Simulation summary

Compound; Space group; Case; Theory; Remark; Result; lab value
hexagonal GaAuZr; No. 187; -; r2SCAN meta-GGA; -; "shear modulus μ 70 GPa; tensile modulus 180 GPa"; -
cubic ordered Mg0.25Cd0.75S; No. 215; -; TASK; -; calculated VBM–CBM gap 3.34 eV; -
orthorhombic MgGeN2; Pna21; -; r2SCAN meta-GGA; -; V/N 11.8 Å3/atom; -
orthorhombic BiRhCa; No. 62; -; r2SCAN+rVV10; -; "shear modulus μ 28 GPa; tensile modulus 75 GPa"; -
monoclinic Cd(C6H6PO2)Cl·H2O; No. 15; -; r2SCAN+rVV10; -; bulk modulus B0 25 GPa; -
orthorhombic Ir5Co4(010) surface; No. 71; -; r2SCAN meta-GGA; -; work function Φ 4.74 eV; -
rhombohedral GaZnPS; No. 160; -; r2SCAN meta-GGA; -; "electronic part of the relative permittivity (εel) 7.25; lowest zone-centre optical mode frequency 78 1/cm; maximum zone-center phonon frequency with LO-TO splitting 403 1/cm; mean polar phonon frequency 293 1/cm"; -
monoclinic V2CrS4; No. 12; -; revTPSS; -; "crystal density 4.46 g/cm³; total density of states (TDOS) at EF 0.38 per eV per atom"; -
monoclinic lithium gadolinium molybdate; No. 13; -; Meep, on r2SCAN+U with the gap of HSE06; -; "WGP extinction ratio at 248 nm 15.7 dB; WGP transmission T (λ = 248 nm) 49 %"; -
rhombohedral CsZr2As3O12; No. 167; -; a calculation of effective masses (r2SCAN on HSE06's structure, without spin-orbit coupling); -; "electron density-of-states effective mass 12.81 m_e; hole DOS mass 5.37 m_e; ⟨mh*⟩ 7.21 m_e; minimum CB to CB+1 separation ΔE_min around the CBM 0.00 eV; electron effective mass in the lightest direction 4.28 m_e; electron effective mass in the heaviest direction 7.85 m_e"; -
Ti2ReTc; Fm-3m; -; r2SCAN meta-GGA; -; enthalpy of formation -0.48 eV/atom; -
SmTiO3Cl; C2/m; -; HSE06 hybrid DFT; -; V/N 15.5 Å3/atom; volume = 15.44 Å³/atom (diffraction)
AgMg2AlTe4; I-42m; (001) surface; r2SCAN meta-GGA; -; surface energy per unit area 0.44 J/m2; -
monoclinic ZnAg2GeSeS3; No. 8; temperature: 300, mass of: Ag, mass: 63.5; Boltzmann equation in r2SCAN, with Ag's mass set to 63.5; -; "share of κ_lat due to interband phonon tunnelling at 300 K (r2SCAN, Boltzmann equation, mass substitution on one element) 18.95 %; four-phonon scattering fraction for heat-carrying modes at 300 K from the Boltzmann transport equation with r2SCAN and an altered atomic mass for one element 29.9 %; mean free path above which phonons carry half of the heat at 300 K (Boltzmann transport equation, r²SCAN, altered mass for one element) 11.4 nm; lattice thermal conductivity along the a axis at 300 K from the Boltzmann transport equation in r2SCAN with the atomic mass of one element changed 1.08 W/m-K; κL along b at 300 K (r2SCAN, phonon BTE, modified mass for one element) 1.10 W/m-K; r²SCAN Boltzmann transport lattice thermal conductivity κ_lat along c at 300 K with an artificial mass for one element 0.93 W/m-K"; -
cubic ordered In0.75Al0.25P; No. 215; -; ensemble Monte Carlo (on r2SCAN's valleys corrected by HSE06); -; "electron ⟨v⟩ over the first 50 nm travelled at F = 100 kV/cm and T = 600 K 1.82 10⁷ cm/s; v_drift (electrons, F = 100 kV/cm, T = 600 K) 0.63 10⁷ cm/s"; -
tetragonal InZn2AgS4; No. 121; -; derived from AMSET without the carriers' screening of phonons (r2SCAN's bands fitted to HSE06's, with spin-orbit coupling), and from the phonons' Boltzmann equation (r2SCAN); -; peak n-type ZT at 600 K with the lattice thermal conductivity scaled from 300 K 0.1372; -
tetragonal Mn2ErSi2; No. 139; -; r2SCAN, at 300 K with vibrations; -; vibrationally corrected r²SCAN volume at 300 K 15.66 Å3/atom; -
monoclinic ordered CuInTe1.5S0.5; No. 5; -; strained cells' stresses (r2SCAN+rVV10); -; longitudinal elastic constant cl (input to AMSET) 87 GPa; -
PbLa2S4; I-42d; -; r2SCAN+rVV10; -; total magnetic moment per atom 0.00 μB/atom; -
macedonite (lead titanate); -; (111) surface; r2SCAN meta-GGA; -; surface energy per unit area 0.92 J/m2; -
CaZn2As2; P-3m1; -; PBEsol, with the gap widened to HSE06's; -; "high-frequency dielectric constant with the band gap corrected to the HSE06 value 11.8; total (electronic + ionic) dielectric constant with the gap shifted to that of HSE06 21.3"; -
Y3Rh4Hg; R-3m; (0001) surface; DFT (PBEsol); -; surface energy per unit area 1.56 J/m2; -
hexagonal Nb2Zr3Ge3(10-10) surface; No. 193; -; r2SCAN meta-GGA; -; surface energy per unit area 2.09 J/m2; -
wurtzite CdSe; P63mc; -; strained cells' stresses (r2SCAN+rVV10); -; longitudinal elastic constant cl (input to AMSET) 73 GPa; -
SmAuGa; Pnma; (210) surface; r2SCAN meta-GGA; perhaps lowered by a distortion; surface energy per unit area 1.15 J/m2; -
Hf2Co; I4/mcm; (332) surface; r2SCAN meta-GGA; -; work function Φ 3.92 eV; -
tetragonal ErOI; No. 129; -; HSE06+D3; 4f moments left out; total magnetic moment per atom 0.00 μB/atom; -
tetragonal ZnPd9Sb2(113) surface; No. 123; -; r2SCAN meta-GGA; -; surface energy per unit area 1.21 J/m2; -
rhombohedral Be3ScAs3; No. 148; -; HSE06 hybrid DFT; -; calculated minimum direct band gap 1.17 eV; -
Ag2Ga2Te3Se; C2; -; Boltzmann equation in r2SCAN+rVV10; -; "proportion of κL due to wave-like phonon tunnelling at 300 K (Boltzmann equation, r2SCAN) 8.86 %; anisotropy factor κ_lat(max)/κ_lat(min) at T = 300 K from the BTE with the r2SCAN meta-GGA 1.15; smallest principal value of the lattice thermal conductivity tensor at 300 K from the Boltzmann transport equation with r²SCAN 0.95 W/m-K; average frequency-normalised phonon broadening at 300 K from r2SCAN including dispersion interactions 4.0 %; lattice thermal conductivity (κxx + κyy + κzz)/3 at 300 K (r2SCAN, BTE) 1.04 W/m-K"; -
orthorhombic In4BaTe7; No. 31; -; G₀W₀@r2SCAN (with r2SCAN's spin-orbit coupling added); -; "calculated direct bandgap Eg,dir (G0W0 with SOC) 1.74 eV; calculated G₀W₀+SOC gap difference Eg(direct) − Eg(fundamental) 0.00 eV"; -
tetragonal Gd4AsSe3; No. 139; -; Boltzmann equation in r2SCAN; "without scattering by electrons or spins; metallic, and in good metals electrons carry most of the heat; the lattice part leaves out scattering by electrons, so may be too high"; "anisotropy factor κ_lat(max)/κ_lat(min) at T = 300 K from the BTE with the r2SCAN meta-GGA 1.25; lattice thermal conductivity along the least conductive direction at 300 K (r2SCAN) 25.21 W/m-K; lattice thermal conductivity (κxx + κyy + κzz)/3 at 300 K (r2SCAN, BTE) 29.37 W/m-K"; -